Calculated properties

| Formula | Space group | Case | Method | Remark | Result | experiment |
|---|---|---|---|---|---|---|
| W2S3Se | - | sheet | DFT-LDA | doubtful | E_vac − E_CBM 3.75 eV | - |
| Cd6As3P | R-3m | - | MACE-MPA-0 (machine-learned potential) | without LO-TO splitting | highest Γ-point phonon frequency 226 cm⁻¹ | - |
| tetragonal La3ScAl2O9 | P4/mmm | - | DFT (PBE) | - | theoretical VBM–CBM gap 2.97 eV | - |
| tetragonal Fe2Co3Ag3 | P4mm | +1.5% uniaxial strain along [001], other dimensions held | DFT-LDA | - | net magnetization 1.23 μ_B/atom | - |
| Sr2FeTaO6 | P4/mmm | - | SCAN | - | theoretical VBM–CBM gap 0.00 eV | Sr2FeTaO6 (alloy, Pnma): band gap 2.08 eV (nanostructure, diffuse reflectance) |
| HgCdSe2 | P3m1 | - | PET-OMAD-S (machine-learned potential) | - | volume 28.5 Å^3/atom | - |
| tetragonal Sr2MnO3Cl | P4/nmm | spins alternating (100) planes | DFT-LDA | - | net magnetization 0.00 μ_B/atom | - |
| HfZr3Ti2N6 | Cm | - | PET-OMat-S (machine-learned potential) | - | heat of formation -1.77 eV per atom | - |
| rhombohedral Al2PAs | R3m | - | DFT-LDA | doubtful: it includes the strain energy of another functional's geometry | heat of formation -0.52 eV per atom | - |
| Pt4Au3Ag2Sn3 | P-3m1 | at 3 GPa | optB88-vdW | - | mean density of states in a window of roughly ±0.4 eV centred on EF 0.392 states/eV per atom | - |
| monoclinic AuSbS2 | C2/c | - | PBEsol+D3(BJ) | - | theoretical VBM–CBM gap 1.29 eV | - |
| AgInTe2 | R-3m | - | DFT-LDA | doubtful: it includes the strain energy of another functional's geometry | heat of formation -0.19 eV per atom | AgInTe2 (I-42d): formation enthalpy -115 kJ/mol (at 298 K, by electromotive force measurements) |